First-principles data

When NbBr5 (space group P-1, no. 2) is calculated with LDA, the volume is 28 Å³ per atom. Experiment gives it a volume of 30.28 Å³/atom (215 K, diffraction).
When covellite CuS (space group P63/mmc) is calculated with OFR2, the volume is 17 Å³ per atom. As measured, it has a volume of 16.96 Å³/atom (295 K, diffraction).
We ran PET-OMat (a learned potential that was trained on PBE), at its own relaxed structure and not DFT's on K2Si4O9 (space group P63/m) and found that its volume is 13 Å³ per atom. As measured, it has a volume of 12.00 Å³/atom (diffraction).
When KEuPSe4 (space group P21/m) is calculated with RPBE, the volume is 33 Å³ per atom. As measured, it has a volume of 29.30 Å³/atom (173 K, diffraction).